formula; space group; system; functional; remark; top optical phonon [cm⁻¹]; experiment
Ag1 Mg1 Sn1 Zn1; F-43m; -; PET-OMAD-S (machine-learned potential); without LO-TO splitting; 181; -
Ge1 Si2; C2/m; +3.6% axial strain along [100] at fixed cross-section; MACE-MPA-0 (machine-learned potential); without LO-TO splitting; 391; -
Mg1 O2 Zn1; R-3m; +1% strain applied along the [1-100] axis; PBE; without LO-TO splitting; 522; -
I2 Te2 Zr1; -; freestanding sheet; PET-OMat-S (machine-learned potential); without LO-TO splitting; 225; -
Cu1 Na1 Se1; P4/nmm; +0.8% biaxial strain parallel to (110); PET-MAD-S 1.6+D3(BJ) (machine-learned potential); without LO-TO splitting; 202; -
Ba1 O6 Pb1 Zr2; Pmm2; -; MACE-MPA-0 (machine-learned potential); without LO-TO splitting; 690; -
As1 Na1; P4/mmm; -; PBEsol; without LO-TO splitting; 219; -
Cd1 Hg1 Te3 Zn1; P3m1; -; PBE+D3(BJ); without LO-TO splitting; 184; -
Bi2S3; -; sheet, +2% biaxial strain in its plane; PBEsol; without LO-TO splitting; 287; -
B2 ScPt; -; -; MACE-MPA-0 (machine-learned potential); without LO-TO splitting; 147; -
Ir1 Se2; P-3m1; -; PBE+D3(BJ); without LO-TO splitting; 219; -
wurtzite HgTe; P6₃mc; under biaxial strain of +2.4% in the (11-20) plane, other dimensions fixed; PBE; without LO-TO splitting; 112; HgTe (zinc blende, F-43m): highest zone-centre phonon = 116 cm⁻¹ (film, 1.5 K, resonant Raman scattering)